According to B3PW91, Hg3Be3S4Se2 (P3m1, #156) has a calculated band gap of 0.89 eV.
According to DFT-PBEsol, RbAgTl2BrCl3 (Pm) has a transverse speed of sound in a polycrystal of 0.975 km/s and an elastic Debye temperature of 103.2 K.
At the BEEF-vdW level, AgSr2LiAs2 (P-6m2, #187) (at the lattice parameters of LiSr2AgP2) shows a calculated band gap of 0.46 eV.
At the DFT-PBEsol level, Al2CdSe4 (P-42m, #111) shows an energy of formation of -0.76 eV/atom.
At the DFT-PBEsol level, GaCa4P (P4/mmm, #123) shows a resistivity times mean free path, ρλ (in the basal plane) of 38.03 10⁻¹⁶ Ω m², a resistivity times mean free path, ρλ (along c) of 71.52 10⁻¹⁶ Ω m², a Poisson's ratio (Hill average) of 0.274, a longitudinal speed of sound in a polycrystal of 5.010 km/s, a transverse speed of sound in a polycrystal of 2.797 km/s and an elastic Debye temperature of 302.3 K.
At the DFT-HSE06 level, Ca2Au3Si (Pmm2) shows a calculated band gap of 0.00 eV.
At the DFT-r2SCAN level, SnMnLi2Se4 (I-4, #82) shows a volume of 25.5 Å³/atom.
At the MACE-MPA-0 (machine-learned potential) level, Ga2TaTi3N2 (P3m1, #156) shows an energy of formation of -1.10 eV/atom.
At the DFT-PBEsol level, ordered Ga0.25Al0.75P0.75Sb0.25 (Cm, #8) (under uniaxial strain of -3% in the [010] direction, other dimensions fixed) shows a lowest optical phonon at the zone centre (negative if imaginary) of 46.60 cm⁻¹.
At the PET-MAD-S 1.6+D3(BJ) (machine-learned potential) level, half-Heusler TiPtGe (F-43m) (-1% uniaxial strain along [111]) shows an energy relative to the unstrained cell of 1.096 meV/atom and a uniaxial stress, positive in tension of -2.041 GPa.
According to DFT-r2SCAN, ordered Si0.25Ge0.75N (Pm, #6) has a hole mass (harmonic mean over directions) of 0.343 m_e, a highest zone-centre vibration of the computed cell of 935.1 cm⁻¹ and an energy of mixing from SiN and GeN in the Pnnm structure of 2.093 meV/atom.
In the lab, unstrained Ag2VPO6 (C2/m) shows a volume of 12.33 Å³/atom (diffraction). At the MACE-MPA-0 (machine-learned potential) level, Ag2VPO6 (C2/m) (-1% biaxial strain in the (010) plane) shows a volume of 13.1 Å³/atom.